Computed values

Pt4Rh6LiAu (I4/mmm, No. 139) by MACE-MPA-0 (machine-learned potential) (remark: without LO-TO splitting) → top zone-centre optical mode 334 cm⁻¹
RbAgCaH4 (I4mm) by r2SCAN meta-GGA (remark: without LO-TO splitting) → top zone-centre optical mode 1470 cm⁻¹
In6PAs5 (P3m1, No. 156) by PET-MAD-S 1.6+D3(BJ) (machine-learned potential) (remark: without LO-TO splitting) → top zone-centre optical mode 313 cm⁻¹
Zr6CuAg (Pm-3) by EAM (force field) (remark: without LO-TO splitting) → top zone-centre optical mode 301 cm⁻¹
Ba2YAg5S6 (C2/m, No. 12), ε_biax = +1% in the (010) plane, all other strains zero by r2SCAN meta-GGA (remark: without LO-TO splitting) → top zone-centre optical mode 317 cm⁻¹
SiGe (R-3m) by PET-OMat-S (machine-learned potential) (remark: without LO-TO splitting) → top zone-centre optical mode 473 cm⁻¹; vs measured: Si0.5Ge0.5 (diamond-type random alloy, Fd-3m): highest zone-centre phonon = 490 cm⁻¹ (film, 300 K, Raman scattering)
CaBiAsO6 (P312) by DFT (PBEsol) (remark: without LO-TO splitting) → top zone-centre optical mode 644 cm⁻¹
Sn5C (P-6m2, No. 187) by DFT (PBEsol) (remark: without LO-TO splitting) → top zone-centre optical mode 512 cm⁻¹